DFT results

| Compound | Symmetry | Case | experiment | Method | Average volume per atom [Å3/atom] |
|---|---|---|---|---|---|
| In4AlPAs4 | No. 44 | +3% axial strain in the [100] direction | - | DFT (LDA) | 26 |
| Ga4AsBi3 | No. 121 | - | - | DFT (LDA) | 28 |
| RuAgZnSn | No. 216 | - | - | optB88-vdW | 17 |
| HfTiAl2 | No. 123 | - | - | r2SCAN-L | 17 |
| Cd2Mg2S3Se | No. 160 | - | - | r2SCAN+D4 | 25 |
| CuGa3As2Te2 | No. 115 | under biaxial strain of +1% in the (110) plane | - | GAM | 28 |
| YCuP2 | No. 119 | - | YCuP2 (Cmme): volume = 17.13 Å³/atom (diffraction) | DFT-PBEsol | 17 |
| BaAg2GeSSe3 | No. 1 | +1% axial strain in the [100] direction | - | DFT-PBEsol | 25 |
| In5P2As3 | No. 119 | - | - | GFN1-xTB (tight binding) | 27 |
| Ir5Cu | P4/mmm | - | - | DFT (r2SCAN) | 14 |
| Cu2Al | No. 65 | - | - | DFT-PBEsol | 12 |
| RbK4CuO2S | No. 123 | - | - | MS-B86bl | 29 |